Simulation summary

As measured, unstrained TaC (Fm-3m) has a volume of 11.04 Å³/atom (diffraction). Within DFT (r2SCAN), rock salt tantalum carbide (ε$_{biax}$ = +1.6% in the (001) plane) is found to have an average volume per atom of 11.4 Å^3/atom.

Within DFT (PBEsol), HfSiC$_{2}$ (R3m, #160) (ε$_{biax}$ = +1% in the (0001) plane) is found to have a unit-cell parameter a of 3.321 Å, a cell length c of 16.63 Å, a crystallographic density D$_{x}$ of 7.233 g cm⁻³, a mean NN distance of 1.970 Å, a minimum distance from Si to its nearest neighbors of 1.887 Å and a distance from silicon to the furthest atom in its first coordination sphere of 2.001 Å.

boron phosphide (P6$_{3}$/mmc, #194) was studied in WC, where its density of states N(E) averaged over approximately E$_{F}$ ± 0.2 eV equals 0.270 states/eV per atom, its Fermi velocity averaged over the Fermi surface equals 10.47 10⁵ m/s and its ΔE relative to the ZB phase equals 1146 meV/atom.

Within PET-OMAD-S (machine-learned potential), ordered Sc$_{0.5}$In$_{0.5}$N (R3m, #160) is found to have a ΔH$_{f}$ of -0.87 eV atom⁻¹.

NbVB (P3m1) was studied in DFT (PBEsol), where its ab-plane ρ × λ equals 7.712 10⁻¹⁶ Ω m² and its c-axis resistivity–mean free path product equals 13.77 10⁻¹⁶ Ω m².

In$_{2}$BPAs$_{2}$ (I-4m2, #119) was studied in SevenNet-0 (machine-learned potential), where its Hill-averaged shear modulus G$_{H}$ equals 11.10 GPa, its Young's modulus (Voigt–Reuss–Hill average) equals 31.33 GPa, its second-order elastic constant C$_{11}$ equals 83.25 GPa, its second-order elastic constant C$_{12}$ equals 35.77 GPa, its second-order elastic constant C$_{13}$ equals 48.83 GPa and its second-order elastic constant C$_{33}$ equals 101.1 GPa.

ZrHfCo$_{4}$Si$_{4}$ (Cmmm, #65) was studied in PET-OMAD-S (machine-learned potential), where its compression modulus equals 185 GPa.

Within DFT (PBEsol), NiAs-type CuSn (-1% axial strain in the [0001] direction) is found to have an ab-plane ρ × λ of 8.471 10⁻¹⁶ Ω m², a c-axis resistivity–mean free path product of 9.991 10⁻¹⁶ Ω m², an E(ε) − E(0) of 0.846 meV/atom and an applied uniaxial stress (σ > 0 for tension) of -1.424 GPa.